First-principles data

r²SCAN predicts that Sc$_2$PtIn in P4/mmm, No. 123 has a formation energy of -0.92 eV per atom.
r²SCAN gives the (100) surface of Ba4La2Cu5TaO14 in P4/mbm a surface energy of 1.14 J/m².
r2SCAN+U+rVV10 gives Bi2NiMn2O8 in C2/m a computed least direct gap of 1.30 eV.
r²SCAN predicts that V3W13SnAs in Amm2 (remark: the magnetic order is undecided) has a largest atomic moment of 0.59 μB, a magnetisation of 0.00 T, a size of the spin polarisation at Fermi level of 0.00 % and a lead of parallel spins over the best other order of -1 meV per magnetic atom.
r2SCAN+rVV10 gives PtTe5 in P2/m a bulk modulus of 41 GPa.
DD-r2SCANH with spin-orbit coupling predicts that NaMoO$_3$F in P2$_1$/m, No. 11 has a computed band gap of 6.33 eV.
r2SCAN+U+rVV10 predicts that Cu2Ga4O7 in C2/m has a computed least direct gap of 1.53 eV.
r²SCAN gives aluminum trifluoride (AlF$_3$) in P4/nmm, No. 129 a magnetic moment of 0.00 μB per atom.
r²SCAN predicts that BiGa2AsO6 in R3 has a bulk modulus of 43 GPa.
LDA gives Y$_2$PdN in Cmcm, No. 63 a formation energy of -1.36 eV per atom.
r²SCAN predicts that LiCo$_2$Ge in Fm$\bar{3}$m, No. 225 has a magnetic moment of 0.00 μB per atom.
r²SCAN gives ZnSi$_3$C$_2$N$_2$ in P$\bar{4}$m2, No. 115 a density of 4.08 g/cm³, an energy above competing phases of 105 meV/atom and a cohesive energy of 5.60 eV/atom.
r²SCAN gives Ru$_4$GaAl$_4$Ge in P4mm, No. 99 a shear modulus of 117 GPa and a Young's modulus of 293 GPa.
r²SCAN predicts that Ti4P2N3 in P63/mmc has a computed band gap of 0.00 eV.
r²SCAN predicts that Ru$_2$Ir$_3$B$_3$ in P$\bar{6}$m2, No. 187 has a formation energy of -0.22 eV per atom.
HSE06 predicts that RbAgIn2O4 in P63/mmc has a computed band gap of 2.18 eV.
r²SCAN predicts that Mn$_2$PtB$_2$ in Cmmm, No. 65 has a volume of 10.7 Å³ per atom.
G0W0 from r2SCAN gives Na$_3$BiO$_4$ in P2/c, No. 13 (against: water) a computed band gap by G0W0 of 3.30 eV. As measured, it has a band gap of 2.61 eV (monoclinic, powder).
r²SCAN gives Mg3CdS4 in P-43m a magnetic moment of 0.00 μB per atom.
r2SCAN+rVV10 predicts that VMoAs$_{22}$Te$_{12}$Se$_{24}$ in P1, No. 1 (remark: the magnetic order is undecided) has a magnetic moment of 0.08 μB per atom.
r²SCAN gives WPt$_3$ in Cm, No. 8 a formation energy of -0.30 eV per atom.
r²SCAN gives X2-scandium monosilicate a hole self-trapping energy of 0.93 eV and a depth of the self-trapped hole's level of 2.34 eV.
r2SCAN+U+rVV10 predicts that NaNi$_2$ScO$_6$ in Cc, No. 9 has a computed band gap of 1.75 eV.
r²SCAN predicts that Rh4Pd4Zn6Te in I4mm has a density of 10.23 g/cm³, a cohesive energy of 3.75 eV/atom and a states at Fermi level of 0.246 per eV per atom.
a learned potential, harmonic, on a structure that the potential relaxed and DFT didn't gives Sr$_7$Mg$_5$Cd$_{12}$As$_{16}$ in P$\bar{3}$m1, No. 164 (element: Mg) a lowest optical phonon at Γ (negative if imaginary) by a learned potential of 33 cm⁻¹, a highest phonon at Γ without the LO shift by a learned potential of 269 cm⁻¹, a lowest phonon among the waves that double the cell (negative if imaginary) by a learned potential of 12 cm⁻¹, a most imaginary phonon (negative, or 0 if there is none) by a learned potential of 0 cm⁻¹, a top of the phonon spectrum by a learned potential of 271 cm⁻¹ and a mean phonon frequency by a learned potential of 134 cm⁻¹.
the study of adsorption in HSE06 (starting from r2SCAN+rVV10's structures) gives the (11$\bar{1}$) face of trirhenium nonaiodide (ReI$_3$) in C2/m, No. 12 an adsorption energy of CO by HSE06 of -0.42 eV.
r²SCAN predicts that RbSc$_2$B$_2$O$_2$ in P$\bar{6}$m2, No. 187 has a density of 4.32 g/cm³, a cohesive energy of 5.79 eV/atom and a states at Fermi level of 0.147 per eV per atom.
r²SCAN predicts that Zr$_2$AlN in Cmcm, No. 63 has a density of 5.84 g/cm³, an energy above competing phases of 53 meV/atom, a cohesive energy of 6.15 eV/atom and a states at Fermi level of 0.37 per eV per atom.
the study of a defect in DD-RSH-CAM (with r2SCAN+rVV10's lattice and size correction) gives a V$_{\mathrm{Br}}$ center in Al$_4$PS$_2$Br$_5$ in Cmc2$_1$, No. 36 a defect's deepest level by DD-RSH-CAM, from the nearer band edge of 2.05 eV.
r2SCAN with spin-orbit coupling predicts that LaIrO$_3$ in Pnma, No. 62 has an inversion energy by r2SCAN (negative if inverted) of 1.75 eV.
r2SCAN+rVV10 gives Sc2HfN3 in P-3m1 a shear modulus of 184 GPa and a Young's modulus of 439 GPa.
r²SCAN predicts that PaIrSn(100) surface in F$\bar{4}$3m, No. 216 has a work function of 3.80 eV.